DFT results

Compound, Symmetry, System, Functional, Remark, Result, experiment
Zr₄AgCu, "C2/m, #12", +0.75% [010] uniaxial strain, DFT (r2SCAN), -, density of states within about 0.2 eV of the Fermi energy 0.607 states/eV per atom; ΔE vs. the undeformed cell 0.372 meV/atom; applied uniaxial stress (σ > 0 for tension) 0.808 GPa, -
AgIn3, P63/mmc, -, DFT (LDA), doubtful, density of states within about 0.2 eV of the Fermi energy 0.398 states/eV per atom, -
TiAl, "P4/nmm, #129", -0.5% [100] uniaxial strain, vdW-DF-cx, -, density of states within about 0.2 eV of the Fermi energy 0.923 states/eV per atom; ⟨vF⟩ 2.701 10⁵ m/s; ΔE vs. the undeformed cell 0.182 meV/atom; applied uniaxial stress (σ > 0 for tension) -0.871 GPa, -
Ni₂SbBr, "P6̄m2, #187", -, DFT (PBE), -, density of states within about 0.2 eV of the Fermi energy 0.531 states/eV per atom; ⟨vF⟩ 3.999 10⁵ m/s, -
CoPd, "P3m1, #156", "+2% equibiaxial strain in (112̄0), other strain components zero", DFT (PBE), -, density of states within about 0.2 eV of the Fermi energy 1.244 states/eV per atom; spin polarization around the Fermi energy -65.28 %; highest spin moment of any atom 2.022 μ_B; ΔE vs. the undeformed cell 12.28 meV/atom; mean in-plane stress σ∥ (positive = tensile) 7.256 GPa, "unstrained CoPd (phase not stated): ordered moment = 1.97 μB (for Co, neutron diffraction)"
TiTa₂Nb₂N₅, "R3m, #160", pressure: 4 GPa, revPBE, -, density of states within about 0.2 eV of the Fermi energy 0.450 states/eV per atom, -
B2 CoFe, "Pm3̄m, #221", -, LDA (VWN), -, density of states within about 0.2 eV of the Fermi energy 0.917 states/eV per atom; ⟨vF⟩ 3.305 10⁵ m/s; spin polarization around the Fermi energy -64.90 %; highest spin moment of any atom 2.671 μ_B, ordered moment = 2.9 μB (for Fe)
Fe₃Co₂Ni, "P4/mmm, #123", "+1% equibiaxial strain in (100), other strain components zero", DFT (PBE), -, density of states within about 0.2 eV of the Fermi energy 1.051 states/eV per atom; spin polarization around the Fermi energy -71.07 %; highest spin moment of any atom 2.813 μ_B; ΔE vs. the undeformed cell 2.183 meV/atom; mean in-plane stress σ∥ (positive = tensile) 3.627 GPa, -
ZrMoC, "P31m, #157", -, DFT (PBE), -, density of states within about 0.2 eV of the Fermi energy 0.615 states/eV per atom, -
ordered TiS₁.₅Se₀.₅, -, freestanding sheet, DFT (LDA), -, density of states within about 0.2 eV of the Fermi energy 0.230 states/eV per atom, -
AgCu, P4/mmm, -3% uniaxial strain along [001], DFT (r2SCAN), -, density of states within about 0.2 eV of the Fermi energy 0.282 states/eV per atom; ⟨vF⟩ 10.71 10⁵ m/s, -
Sn2Ge3, Cm, +2.25% biaxial strain in the (001) plane, r²SCAN+rVV10, -, density of states within about 0.2 eV of the Fermi energy 0.039 states/eV per atom, -
O'3-NaNiO₂, "C2/m, #12", "-3.6% equibiaxial strain in (001), other strain components zero", DFT (PBEsol), -, density of states within about 0.2 eV of the Fermi energy 0.249 states/eV per atom; ⟨vF⟩ 1.425 10⁵ m/s; spin polarization around the Fermi energy 91.87 %; highest spin moment of any atom 0.695 μ_B; ΔE vs. the undeformed cell 30.39 meV/atom; mean in-plane stress σ∥ (positive = tensile) -14.59 GPa, "unstrained NaNiO2 (monoclinic Jahn-Teller distorted layered structure, C2/m): ordered moment = 1 μB (powder, for Ni, neutron diffraction)"
CoNiGeSi, "Pm, #6", -, DFT (PBEsol), -, density of states within about 0.2 eV of the Fermi energy 0.379 states/eV per atom, -
Mo2N, I41/amd, "-1.5% biaxial strain in the (001) plane, other dimensions held", DFT (PBEsol), -, density of states within about 0.2 eV of the Fermi energy 0.652 states/eV per atom; mean in-plane stress σ∥ (positive = tensile) -13.04 GPa, -
CuBiSe₂, "Pmmn, #59", "+2.4% equibiaxial strain in (010), other strain components zero", PBE+D3, -, density of states within about 0.2 eV of the Fermi energy 0.275 states/eV per atom, -